With G0W0 with spin-orbit coupling, we obtain for tetragonal SrTa2O6 (strontium metatantalate) (P4/mmm) a computed band gap of 3.98 eV. As measured, SrTa2O6 (Pnma) has a band gap of 4.4 eV (powder, diffuse-reflection absorption spectroscopy). Calculations on tetragonal Cl3 O3 Ta2 (P4/mmm) with HSE06 yield a computed band gap of 1.77 eV. With r2SCAN, we obtain for trigonal Ba1 Bi1 Cd1 Mg1 Sb1 (P3m1) a computed band gap of 0.58 eV. Calculations on fluorite-type radium difluoride with PBE0 yield a computed band gap of 8.65 eV. With r2SCAN, we obtain for LaTaO4 (Pna21) a computed band gap of 3.84 eV. With HSE06, we obtain for orthorhombic CaTa2O6 (calcium metatantalate) (Pbcn) a computed band gap of 6.03 eV. Experiment gives CaTa2O6 (phase not stated) a band gap of 4.0 eV. With r²SCANh, we obtain for TiVO3 (R-3) a computed band gap of 1.45 eV. Calculations on monoclinic ordered Na1.5Li0.5BeF4 (C2/c) with PBEsol yield a computed band gap of 6.66 eV. Calculations on zinc-blende ZnSe (F-43m) with r²SCAN+rVV10 yield a computed band gap of 1.88 eV. Measurements on it find a band gap of 2.82 eV. Calculations on monoclinic Ca2 Ge1 S4 Sr1 (Cm) with r²SCAN+rVV10 yield a computed band gap of 1.36 eV. Calculations on cubic Co2P (dicobalt phosphide) (Fm-3m) with PBEsol yield a computed band gap of 0.00 eV. With HSE06, we obtain for monoclinic Al3 Au1 Cs4 Fe3 H18 (P2/m) a computed band gap of 2.74 eV. Calculations on rhombohedral Pb2SnAs2 (lead tin arsenide) (R-3m) with vdW-DF3-opt2 yield a computed band gap of 0.00 eV. With r2SCAN, we obtain for cubic Li-Sr-Mg compound LiSr6Mg23 (Fm-3m) a computed band gap of 0.00 eV. Calculations on rhombohedral B2 Ba1 Hf1 O6 (R-3) with r²SCAN0 yield a computed band gap of 7.85 eV. With HSE06, we obtain for triclinic As2 Co1 Fe2 P4 (P-1) a computed band gap of 1.37 eV.